{"formula": "HgAu2GeTe3Se", "sg": "Cm", "xc": "r2SCAN+rVV10", "density [g/cm3]": 8.04, "energy above the convex hull of competing phases [meV atom⁻¹]": 99, "E_coh [eV/atom]": 2.87}
{"formula": "Sr4Se3S", "sg": "Pm-3m", "xc": "r2SCAN+rVV10", "net magnetization [Bohr magnetons per atom]": 0.00}
{"formula": "Zn2GeS4", "sg": "I-42m", "xc": "B3LYP", "theoretical direct gap Eg^dir [eV]": 3.58, "theoretical band-gap energy (incl. SOC) [eV]": 3.57, "density [g/cm3]": 3.46, "energy above the convex hull of competing phases [meV atom⁻¹]": 21}
{"formula": "CaCuAl4", "sg": "Cmcm", "xc": "r2SCAN+rVV10", "G-modulus [GPa]": 58, "E-modulus [GPa]": 139}
{"formula": "ferroelectric lithium niobate", "measured": "smallest direct gap = 4.12 eV (optical absorption), band gap = 4.0 eV (trigonal)", "xc": "HSE", "theoretical direct gap Eg^dir [eV]": 5.10, "theoretical band-gap energy (incl. SOC) [eV]": 4.99}
{"formula": "TaCrB4", "sg": "P6/mmm", "xc": "r²SCAN", "theoretical band gap [eV]": 0.00}
{"formula": "Er2CuGa", "sg": "P4/mmm", "xc": "r²SCAN", "coherence length ξ of the defect-free superconductor calculated with the r2SCAN functional [nm]": 832, "r2SCAN London penetration depth λL in the clean limit [nm]": 57, "λep⟨(ħω)²⟩ with the r²SCAN functional [meV²]": 69, "Allen-Dynes logarithmic average frequency ωln calculated with the r2SCAN functional [meV]": 9.7}
{"formula": "double perovskite Ba2MgTeO6", "xc": "a photodiode's simulation (drift-diffusion, with HSE06's gap and AMSET on r2SCAN's bands)", "photodetector bandwidth [GHz]": 9.48, "product of 3 dB bandwidth and QE [GHz]": 9.48, "photocurrent density at saturation [A/cm²]": 1497.9, "QE (λ = 213 nm) [%]": 100}
{"formula": "Li4GaCr3O8", "sg": "P2/m", "xc": "r2SCAN+U", "G-modulus [GPa]": 87, "E-modulus [GPa]": 217}
{"formula": "NOBr", "sg": "Pnma", "xc": "optB86b-vdW", "net magnetization [Bohr magnetons per atom]": 0.00}
{"formula": "(110) Fe2TiGa surface", "sg": "Fm-3m", "xc": "r²SCAN", "electron work function [eV]": 4.35}
{"formula": "L11 silver antimony telluride", "xc": "r²SCAN", "energy width of the hyperbolic regime [eV]": 0.00, "chroma in the L*a*b* color space": 3, "lightness index L*": 90, "CIE a*": -2, "b* value": -2, "minimum ħω_p over polarizations [eV]": 2.74}
{"formula": "(101) Sn3GeO5 surface", "sg": "P21", "xc": "r²SCAN", "surface formation energy [J/m2]": 0.17}
{"formula": "ZrNbP", "sg": "Pnma", "xc": "G₀W₀@r2SCAN", "G0W0 electron lifetime at 2 eV [fs]": 9.8, "G0W0 electron inelastic mean free path at 2 eV [nm]": 3.2, "G0W0 electron inelastic mean free path at 5 eV [nm]": 0.5, "quasihole lifetime at 2 eV from one-shot GW [fs]": 9.4, "hot-hole inelastic mean free path λh at 2 eV from one-shot GW [nm]": 1.4}
{"formula": "Li4Sn2H", "sg": "Cmmm", "xc": "r²SCAN", "bulk modulus K [GPa]": 33}
{"formula": "HgCdTe2", "sg": "P-4m2", "xc": "derived from AMSET without the carriers' screening of phonons (r2SCAN's bands fitted to HSE06's, with spin-orbit coupling), and from the phonons' Boltzmann equation (r2SCAN+rVV10)", "dimensionless figure of merit at 600 K, optimised over electron concentration, with the phonon thermal conductivity scaled from 300 K": 0.44}